Computed values

monoclinic NbS5W (P21/m, No. 11) by r2SCAN+rVV10 → atomic volume 21.3 Å3/atom
monoclinic CoSiTe4 (P2/m, No. 10) by HSE06+D3 → atomic volume 22.3 Å3/atom
orthorhombic magnesium orthosilicate (Pbam, No. 55) by r²SCAN → atomic volume 8.8 Å3/atom [experiment: Mg2SiO4 (Pnma): volume = 10.37 Å³/atom (diffraction)]
Ti8OsCu2Te (P3m1) by HSE06+D3 → atomic volume 14.9 Å3/atom